DFT results

| compound | symmetry | case | expt. | functional | result |
|---|---|---|---|---|---|
| orthorhombic HfZrIr3Ni3 | Pmm2, No. 25 | 1 + 1 superlattice | - | MACE-MPA-0 (machine-learned potential) | ΔH_f -0.62 eV atom⁻¹ |
| monoclinic K2BiSbS2Te2 | Pm, No. 6 | 1 + 1 superlattice | - | MACE-MPA-0 (machine-learned potential) | average volume per atom 32.2 Å^3/atom |
| fergusonite YNbO4 | - | - | volume 12.36 Å³/atom (diffraction) | MACE-MPA-0+D3(BJ) (machine-learned potential) | average volume per atom 12.6 Å^3/atom |
| cubic LaScAl4 | F-43m, No. 216 | 1 + 1 superlattice | - | SevenNet-0 (machine-learned potential) | ΔH_f -0.49 eV atom⁻¹ |
| orthorhombic Y6PdPtZn4 | Pmmm, No. 47 | 1 + 1 superlattice | - | DFT (PBEsol) | average volume per atom 21.3 Å^3/atom |
| orthorhombic Ti4Ni3Pt3 | Amm2, No. 38 | 1 + 1 superlattice | - | HSE06 hybrid DFT | computed band gap 0.00 eV |
| hexagonal MnCoGe | P6_3/mmc, No. 194 | - | - | DFT-LDA | average volume per atom 11.3 Å^3/atom |
| Cu10AlIn | P-62m | 1 + 1 superlattice | - | LDA (VWN) | D(E) averaged from about 0.4 eV below to about 0.4 eV above E_F 0.286 states/eV per atom |
| tetragonal AuInGeSe2S2 | P-4, No. 81 | 2 + 2 superlattice | - | optB88-vdW | computed band gap 0.78 eV |
| ZrSeHI | - | sheet, two layers, turned 180°, Se over H | - | HLE17 | computed lowest direct bandgap 0.524 eV |
| Co2AsTe2 | - | sheet, two layers, parallel, Te over Co | - | rVV10 | D(E) averaged from about 0.2 eV below to about 0.2 eV above E_F 0.617 states/eV per atom; adhesion energy between the two layers 0.503 J/m^2 |
| YLuBiO2 | Cmmm | 1 + 1 superlattice | - | r2SCAN meta-GGA | crystal density 8.531 g cm⁻³; average distance from each atom to its closest neighbor 2.458 Å; cell parameter a 5.421 Å; lattice parameter b 13.37 Å; cell length c 5.424 Å; mean interatomic distance between yttrium and its 4 nearest neighbouring atoms 2.226 Å |